compound & symmetry & system & method & result & experiment \\
\hline
rhombohedral Cs$_{2}$O(11-20) surface & No. 166 & 8.5 Å thick film & HSE06@PBE & calculated direct gap E$_{g}$,dir 1.920 eV & bulk Cs2O (R-3m): smallest direct gap 2.2 eV (powder, 4.2 K, optical absorption) \\
rhombohedral ordered Ge$_{0.125}$Si$_{0.875}$ & No. 146 & neutral antisite Ge on the Si sublattice (Ge$_{\mathrm{Si}}$) (site 2 of 3), 32-site supercell, μ_Si at the Si-rich limit & PBEsol & formation energy -0.99 eV & - \\
monoclinic ordered Ta$_{0.5}$Nb$_{0.5}$Bi & No. 7 & - & r2SCAN & calculated energy band gap 0.00 eV & - \\
monoclinic ordered Hf$_{0.5}$Ti$_{0.5}$N & No. 10 & - & WC & DOS near E$_{F}$ (about ±0.4 eV) 0.407 states/eV per atom & - \\
orthorhombic Mo$_{2}$WTa(010) surface & No. 35 & 9.1 Å thick film & SevenNet-0 (machine-learned potential) & surface energy 2.48 J/m2 & - \\
monoclinic Al$_{4}$Mg$_{3}$ & No. 12 & - & LDA & cell volume per atom 18.1 Å^3/atom & - \\
tetragonal Ni$_{2}$WTi(110) surface & No. 123 & 5.6 Å thick film & PBE & work function 3.56 eV & - \\
CoNiGeSi & Pmm2 & (110) surface, 4.4 Å film & PBE & work function 4.78 eV & - \\
L-SbOF & - & neutral O monovacancy (V$_{\mathrm{O}}$), 24-atom host supercell, chemical potentials taken from the elemental phases & r2SCAN+D3(BJ) & formation energy 4.35 eV & - \\
monoclinic ordered InAs$_{0.4}$Sb$_{0.6}$ & No. 8 & - & PBE & unit cell dimension a 7.922 Å; lattice parameter b 4.574 Å; unit-cell parameter c 18.81 Å & - \\
GeSb2Te4 & R-3m & neutral Te vacancy (next to 3 Ge and 3 Te), 28-atom cell, from the pure elements & PET-OMAD-S (machine-learned potential) & formation energy 0.77 eV & - \\
trigonal InTaS$_{2}$ & No. 156 & O replacing S (O$_{\mathrm{S}}$), 1/18 substitution & SevenNet-l3i5 (machine-learned potential) & substitution energy -1.03 eV & - \\
RbLaS2 & R-3m & - & HSE06 & calculated direct gap E$_{g}$,dir 3.764 eV & - \\
ZrSiN$_{2}$F$_{2}$ & - & slab cut parallel to the (010) plane, with a thickness of about 7 Å, orientation given in the ordered crystal's own axes & PW91 & EA 3.22 eV & - \\
orthorhombic TiNiSi & Pnma & (010) surface, 3.6 Å film & PBEsol & work function 4.53 eV & - \\
rhombohedral NbVC$_{2}$(10-10) surface & No. 166 & 4.4 Å thick film & PBEsol & work function 4.16 eV & - \\